Simulation summary

When hexagonal Ti6AlSb2 (P-62m, no. 189) is calculated with r²SCAN-L, the density of states within about 0.2 eV of the Fermi level is 0.475 states/eV per atom.
When Ga4AsPSb2 (I-4) is calculated with DFT-r2SCAN, the volume is 24.9 Å³/atom.
When BaTiO3 (R3m) at ambient pressure is measured, the volume is 12.84 Å³/atom (diffraction). We ran vdW-DF2 on rhombohedral barium metatitanate (at a pressure of 15 GPa) and found that its volume is 12.6 Å³/atom.
Experiment gives VN (Fm-3m) a volume of 8.79 Å³/atom (diffraction). We ran DFT (LDA) on tetragonal vanadium(III) nitride (VN) (I41md, no. 109) and found that its volume is 8.2 Å³/atom.